compound, space group, system, theory, atomic volume [Å³ per atom], measured
SnSi5, P3m1, -1.2% biaxial strain in the (0001) plane, PET-OMAD-S (machine-learned potential), 21.8, -
MgZn2O3, P3m1, -, DFT (PBE), 12.3, -
NiPtV, Imm2, +1% uniaxial strain along [100], MACE-MPA-0 (machine-learned potential), 13.3, -
PbSi4Ge5, I-4m2, -2% biaxial strain in the (001) plane, DFT (PBE), 23.3, -
EuTiO3, Pm-3m, +0.5% biaxial strain in the (001) plane, SevenNet-l3i5 (machine-learned potential), 12.3, unstrained EuTiO3 (Pm-3m): volume = 11.91 Å³/atom (diffraction)
VNbCe2O8, I-4, -, DFT (PBEsol), 12.8, -
rhombohedral Al4C3, R-3m, -1.2% uniaxial strain along [1-100], DFT (PBE), 11.6, unstrained Al4C3 (R-3m): volume = 11.42 Å³/atom (diffraction)
PdCo, R-3m, -, SevenNet-0 (machine-learned potential), 13.5, -